Calculated properties

Formula & Symmetry & Method & Mean atomic volume [Å³ per atom] & lab value \\
\hline
Ga$_2$AsN & P$\bar{4}$m2 & r²SCAN & 16.4 & - \\
HfZrSe4 & P2/m & PBE+D3(BJ) & 24.3 & - \\
Li4In2GaAs & C2/m & GGA-PBEsol & 17.2 & - \\
Hg$_2$ZnSSe$_2$ & Cm & SevenNet-l3i5 (machine-learned potential) & 27.0 & - \\
OsO2 & P42/mnm & GGA-PBE & 10.8 & volume 10.75 Å³/atom (diffraction) \\
ordered GeZr$_{0.5}$Ti$_{0.5}$O$_3$ & I4mm & GGA-PBE & 14.0 & - \\
ilmenite CoTiO$_3$ & - & PET-OMat-S (machine-learned potential) & 10.5 & volume 10.31 Å³/atom (diffraction) \\
PdNi3Si4 & P21/m & PET-OMat-S (machine-learned potential) & 12.9 & - \\
löllingite (FeAs$_2$) & - & GGA-PBEsol & 14.7 & volume 15.23 Å³/atom (diffraction) \\
SrCd & Pm$\bar{3}$m & r²SCAN & 33.0 & volume 32.07 Å³/atom (diffraction) \\
LiC & Immm & GGA-PBE & 11.7 & volume 11.99 Å³/atom (diffraction) \\
HfPtS$_4$ & C2/m & PBE+D3(BJ) & 20.2 & - \\
orthorhombic PtSi & Pnma & GGA-PBEsol & 14.9 & volume 14.95 Å³/atom (diffraction) \\
SrHfBi$_6$ & P4/mmm & LDA & 28.9 & - \\
Ni$_3$Sn$_2$Bi$_2$ & C2/m & PET-OMat-S (machine-learned potential) & 19.7 & - \\
Zn$_2$BVAs$_4$ & I$\bar{4}$ & GGA-PBEsol & 19.4 & - \\
Fe$_2$NiSi & F$\bar{4}$3m & SevenNet-l3i5 (machine-learned potential) & 11.0 & - \\
HfTi2 & C2/m & PET-MAD-S 1.6 (machine-learned potential) & 19.4 & - \\
ordered Mg$_{0.5}$Cd$_{0.25}$Hg$_{0.25}$I$_2$ & Pm & PBE+D3(BJ) & 39.8 & - \\
Cs$_2$LiGaHF$_5$ & Cm & GGA-PBEsol & 16.7 & - \\
AgSi4 & Fmmm & GGA-PBEsol & 17.3 & - \\
zinc-blende CdS & F$\bar{4}$3m & PBE+D3 & 25.4 & volume 24.81 Å³/atom (diffraction) \\
CoPdSi$_2$ & P2$_1$ & GGA-PBE & 12.6 & - \\
NbWSi$_4$ & C2/m & GGA-PBEsol & 13.9 & - \\
Nd$_2$SbO$_2$ & I4/mmm & SevenNet-l3i5 (machine-learned potential) & 22.2 & - \\
Fe$_2$PtNi$_9$ & P$\bar{3}$m1 & GGA-PBE & 11.5 & - \\
LaY2Al3O9 & P-3m1 & GGA-PBE & 10.5 & - \\
rock-salt GaN & Fm-3m & SevenNet-l3i5 (machine-learned potential) & 9.8 & GaN (P63mc): volume 11.52 Å³/atom (diffraction) \\
LaPd$_2$As$_2$ & Fmmm & SevenNet-0 (machine-learned potential) & 20.0 & - \\
C40 MoSi$_2$ & - & GGA-PBEsol & 13.2 & MoSi2 (I4/mmm): volume 13.42 Å³/atom (diffraction) \\
dhcp Pd & - & GGA-PBEsol & 14.6 & Pd (Fm-3m): volume 14.75 Å³/atom (diffraction) \\
zinc-blende AlAs & - & PET-OMat-S (machine-learned potential) & 23.6 & volume 22.67 Å³/atom (diffraction) \\